First-principles data

Q: What does PBE+U give for CaCuFeF7 [C2/c]?
A: The maximum atom-resolved spin moment is 4.410 μ_B.

Task: estimate the r2SCAN result for Bi₂V₄O₉ [No. 55].
Answer: maximum atom-resolved spin moment 1.940 μ_B

Q: What does PBEsol give for GeMn₂O₄ [No. 227] (remark: not the ground state)?
A: The maximum atom-resolved spin moment is 4.379 μ_B.

Task: estimate the r2SCAN result for Ag₃CoCr₃O₈ [No. 12].
Answer: maximum atom-resolved spin moment 2.840 μ_B

Q: What does PBE give for vanadium dioxide (VO₂) [No. 62]?
A: The maximum atom-resolved spin moment is 1.049 μ_B and the energy per atom referenced to the C2/m structure is -6.40 meV atom⁻¹.

Task: estimate the PBE+U result for Sr2NiMoO6 [I4/m].
Answer: maximum atom-resolved spin moment 1.790 μ_B
Experiment gives it an ordered moment of 1.88 μB (for Ni, at 20 K, by neutron diffraction, on a powder).

Task: estimate the LDA result for ZnMnSe₂ [No. 12] ((001)-plane biaxial strain: +2%).
Answer: maximum atom-resolved spin moment 4.450 μ_B

Task: estimate the PBE result for Fe₅BSi₂ [No. 140].
Answer: maximum atom-resolved spin moment 1.910 μ_B

Q: What does PBE+U give for InCoKF₆ [No. 74]?
A: The maximum atom-resolved spin moment is 2.800 μ_B.

Q: What does PBEsol give for stranskiite (Zn₂CuAs₂O₈) ((010)-plane biaxial strain: +2.25%)?
A: The maximum atom-resolved spin moment is 0.594 μ_B, the strain energy is 4.521 meV atom⁻¹ and the mean in-plane normal stress in the tension-positive convention is 2.788 GPa.

Q: What does PBE+U give for BaBi2Ni2O7 [R32]?
A: The maximum atom-resolved spin moment is 2.040 μ_B.

Q: What does PBE+U give for CaMnSiO4 [Pnma]?
A: The maximum atom-resolved spin moment is 4.630 μ_B.

Q: What does LDA+U give for CoNiF4 [Cmmm] (+1.2% biaxial strain in the (001) plane) (remark: doubtful: the cell isn't fully relaxed)?
A: The maximum atom-resolved spin moment is 2.693 μ_B, the strain energy is -2.080 meV atom⁻¹ and the mean in-plane normal stress in the tension-positive convention is 1.110 GPa.

Task: estimate the LDA result for Pd₉FeMn₂ [No. 123].
Answer: maximum atom-resolved spin moment 3.728 μ_B

Q: What does PBE give for Fe₄Nb₅Si₄ [No. 87]?
A: The maximum atom-resolved spin moment is 0.000 μ_B.

Task: estimate the r2SCAN result for V₂Cu₄O₇ [No. 20].
Answer: maximum atom-resolved spin moment 0.000 μ_B

Q: What does LDA+U give for chromium niobate (CrNbO₄) [No. 119] ((110)-plane biaxial strain: +1%)?
A: The maximum atom-resolved spin moment is 2.961 μ_B.

Q: What does PBE+U give for Zn₂Ru₃Gd₅ [No. 199]?
A: The maximum atom-resolved spin moment is 6.960 μ_B.

Q: What does PBE give for BiLa₂FeO₆ [No. 148] (uniaxial strain ∥ [11̄00]: -0.8%)?
A: The maximum atom-resolved spin moment is 4.123 μ_B.

Q: What does r2SCAN give for LiCu2VO3 [Pnnm]?
A: The maximum atom-resolved spin moment is 1.460 μ_B.

Task: estimate the PBEsol result for CoTiSr₂O₆ [No. 123] (uniaxial strain ∥ [001]: +4.5%) (remark: doubtful: the k-mesh, or the interpolation on it, may be too coarse).
Answer: maximum atom-resolved spin moment 1.295 μ_B

Q: What does PBE give for Hg₃Ni₂P₁₀ [No. 160]?
A: The maximum atom-resolved spin moment is 0.000 μ_B.

Task: estimate the r2SCAN result for VZnSr₃O₆ [No. 9].
Answer: maximum atom-resolved spin moment 0.970 μ_B

Q: What does PBE+U give for Ca2CoTaO6 [P21/m]?
A: The maximum atom-resolved spin moment is 3.030 μ_B.

Q: What does PBE give for Mn₆HfGe₄Si₂ [No. 191]?
A: The maximum atom-resolved spin moment is 2.000 μ_B.

Q: What does LAK give for rutile-type nickel(II) fluoride?
A: The maximum atom-resolved spin moment is 1.758 μ_B.
In the lab, it shows an ordered moment of 2 μB (rutile, for Ni).

Task: estimate the PBE result for CoCuLi₄O₄ [No. 10].
Answer: maximum atom-resolved spin moment 0.979 μ_B

Task: estimate the LAK result for Bi2FeAlO6 [R3] (remark: not the ground state).
Answer: maximum atom-resolved spin moment 4.136 μ_B

Q: What does optB86b-vdW give for MnNa₄SiF₁₂ [No. 166]?
A: The maximum atom-resolved spin moment is 2.696 μ_B.

Task: estimate the B3LYP result for Bi₂MnSr [No. 119] (uniaxial strain ∥ [110]: +2.25%).
Answer: maximum atom-resolved spin moment 4.156 μ_B
In experiments on Bi2MnSr (I4/mmm), the ordered moment is 3.75 μB (for Mn, at 10 K, by neutron diffraction, on a single crystal).

Q: What does PBE give for FeZnC₂O₆ [No. 148]?
A: The maximum atom-resolved spin moment is 3.409 μ_B.

Task: estimate the PBE+U result for V₆GdGe₄Si₂ [No. 191].
Answer: maximum atom-resolved spin moment 6.900 μ_B